{"formula": "Tc3CoSi2", "sg": "P4/mmm", "xc": "GGA-PBE", "formation enthalpy [eV atom⁻¹]": -0.3}
{"formula": "ScRhPd2H2 (scandium rhodium palladium hydride)", "sg": "#5", "case": "spin-unpolarized", "xc": "r2SCAN meta-GGA", "formation enthalpy [eV atom⁻¹]": -0.6}
{"formula": "Li10AgN3 (lithium silver nitride)", "sg": "#187", "xc": "r²SCAN+rVV10", "formation enthalpy [eV atom⁻¹]": -0.4}
{"formula": "ScNb2O2N3", "sg": "#63", "xc": "r2SCAN meta-GGA", "formation enthalpy [eV atom⁻¹]": -2.1}
{"formula": "Li2SeO4·H2O", "sg": "#1", "experiment": "Li2H2SeO5 (P21): formation enthalpy = -1419 kJ/mol (298.15 K, National Bureau of Standards evaluation of thermochemical measurements)", "xc": "r2SCAN meta-GGA", "formation enthalpy [eV atom⁻¹]": -1.4}
{"formula": "Cs2PtTe2 (cesium platinum telluride)", "sg": "#71", "xc": "r²SCAN+rVV10", "formation enthalpy [eV atom⁻¹]": -1.0}
{"formula": "SrZnGaP2 (strontium zinc gallium phosphide)", "sg": "#166", "xc": "r2SCAN meta-GGA", "formation enthalpy [eV atom⁻¹]": -0.8}
{"formula": "TiMoC2 (titanium molybdenum carbide)", "sg": "#166", "xc": "r2SCAN meta-GGA", "formation enthalpy [eV atom⁻¹]": -0.5}
{"formula": "RbCl5 (rubidium chloride)", "sg": "#8", "xc": "r²SCAN+rVV10", "formation enthalpy [eV atom⁻¹]": -0.9}
{"formula": "Na2HfCl6 (sodium hafnium chloride)", "sg": "#162", "experiment": "Na2HfCl6 (phase not stated): formation enthalpy = -2.139 eV/atom (298 K)", "xc": "r²SCAN+rVV10", "formation enthalpy [eV atom⁻¹]": -2.2}
{"formula": "Pb3O2F2", "sg": "#71", "xc": "r²SCAN+rVV10", "formation enthalpy [eV atom⁻¹]": -1.7}
{"formula": "Ca2La2N3 (calcium lanthanum nitride)", "sg": "#166", "xc": "r2SCAN meta-GGA", "formation enthalpy [eV atom⁻¹]": -1.2}